DFT results

crystal  space group  system  theory  remark  result  expt.
MgCdZnTeSe2  C2  -  GGA-PBEsol  -  formation energy from the elements -0.7 eV per atom  -
CsCl-type LaZn  -  -  PET-OMAD-S (machine-learned potential)  without LO-TO splitting  highest optical phonon frequency at Γ 120 cm-1  -
Ca3PbGa4O10  P1  -  r²SCAN  -  conduction-band effective mass 0.43 m₀  -
zirconium digermanide (ZrGe2)  P21/m  -  r²SCAN  -  lattice constant a 3.817 Å; unit-cell parameter b 3.769 Å; length of lattice vector c 7.847 Å; ρ_calc 7.173 g/cm3; average nearest-neighbor distance ⟨d_NN⟩ 2.678 Å; average nearest-neighbor distance around Ge (CN = 8) 2.804 Å  -
Na5Al2  R-3m  -  r²SCAN  -  intrinsic resistivity at 300 K 50 uOhm cm  -
TiTeSe2S2  P-1  under biaxial strain of +1.2% in the (100) plane  r2SCAN+D3(BJ)  -  first-shell S bond distance (max.) 2.642 Å; out-of-plane strain normal to (100) -0.454 %  -
SrCd4Se2S3  Immm  -  r²SCAN  -  hole effective mass m_h* harmonically averaged over directions 0.491 m₀  -
MoW3O12  P1  -  GGA-PBEsol  -  highest Γ-point phonon frequency of the simulation cell 1052 cm-1; ΔE_mix vs. P21/c WO3 and P21/c MoO3 2.640 meV atom⁻¹  -
CrAg3Te4  P-43m  -  PET-OMat-S (machine-learned potential)  -  formation energy from the elements -0.1 eV per atom  -
SnTiO3  P21/m  +2.4% biaxial strain in the (010) plane, other dimensions held  rVV10  without LO-TO splitting  highest optical phonon frequency at Γ 748 cm-1  unstrained SnTiO3 (R-3): highest zone-centre phonon = 706 cm⁻¹ (powder, 300 K, Raman)
ZrHfMo  I4mm  -  HSE06  -  theoretical band gap E_g 0.0 eV  -
GeTe3  P4/mmm  -  MS-PBEl  -  volume per atom 29 Å3/atom  -
MgZn4Se3Te2  Cm  under biaxial strain of -2% in the (001) plane  PET-MAD-S 1.6 (machine-learned potential)  -  ΔE vs. the undeformed cell 5.665 meV atom⁻¹; average in-plane stress (tensile positive) -1.741 GPa  -
LuHfZr2  Cmmm  -  WC  -  N(E) within ~0.2 eV of E_F 1.408 states/eV per atom; Fermi velocity averaged over the Fermi surface 3.901 10⁵ m/s  -
Sn2CGe  Fmm2  -  GGA-PBEsol  without LO-TO splitting  highest optical phonon frequency at Γ 681 cm-1  -
Ti2AgH2  I4/mmm  -  OFR2  -  N(E) within ~0.2 eV of E_F 0.694 states/eV per atom  -
CoNiCu10  C2/m  -  r²SCAN  -  formation energy from the elements 0.0 eV per atom  -
La2Zn3InAl4  Amm2  -  r²SCAN  -  elastic Debye temperature θ_D 328.1 K  -
AgAuSnO2  C2/c  -  r²SCAN  doubtful  mean electronic dielectric constant ε_∞ 8.213; n_avg (long-wavelength limit, mean over directions) 2.866  -
KClF  I4/mmm  -  HSE06  -  volume per atom 23 Å3/atom  -
Pr2Cu2GeSn  P-6m2  -  GGA-PBEsol  -  N(E) within ~0.2 eV of E_F 2.561 states/eV per atom; spin polarization near E_F 92.57 %; maximum atom-resolved spin moment 2.036 Bohr magnetons  -
PbBrI  P21/m  under biaxial strain of +2% in the (100) plane  r2SCAN+rVV10  -  lattice constant a 7.233 Å; unit-cell parameter b 4.573 Å; length of lattice vector c 7.907 Å; ρ_calc 5.706 g/cm3; average nearest-neighbor distance ⟨d_NN⟩ 3.120 Å; min. Pb–1NN distance 3.064 Å  -
Ca2In3GaTe8  Pm  under biaxial strain of +2.4% in the (010) plane  BLYP  -  volume per atom 40 Å3/atom  -
calcium trisulfide (CaS3)  Aea2  -  BEEF-vdW  -  volume per atom 23 Å3/atom  -
Na2PbHgCl6  R3  -  rSCAN  -  theoretical band gap E_g 2.7 eV  -
ScGaN2  P3m1  -4.5% [1-100] uniaxial strain, lateral dimensions fixed  r²SCAN  without LO-TO splitting  highest optical phonon frequency at Γ 671 cm-1  -
In3Ga2As4Sb  R3m  -  r²SCAN  -  formation energy from the elements -0.3 eV per atom  -
rocksalt indium mononitride  -  +0.5% uniaxial deformation along [111]  HISS  -  theoretical band gap E_g 2.0 eV  unstrained InN (P63mc): band gap = 0.67 eV
Pt2Mo-type MoNi2  -  under biaxial strain of -3% in the (001) plane  r²SCAN  -  N(E) within ~0.2 eV of E_F 0.627 states/eV per atom; Fermi velocity averaged over the Fermi surface 4.070 10⁵ m/s; ΔE vs. the undeformed cell 31.76 meV atom⁻¹; average in-plane stress (tensile positive) -14.29 GPa  -
low-pressure magnesium boronitride  -  -  SCAN0  -  theoretical band gap E_g 3.5 eV  -
SnGe8Si3  Pmm2  -  GFN1-xTB (tight binding)  -  bulk elastic modulus 72 GPa  -
BeCd2HgTe4  I-42m  -  LDA  -  hole effective mass m_h* harmonically averaged over directions 0.160 m₀; G_VRH 19.51 GPa; E_VRH 51.81 GPa; elastic tensor component C11 66.42 GPa; elastic tensor component C12 41.83 GPa; elastic tensor component C13 41.86 GPa  -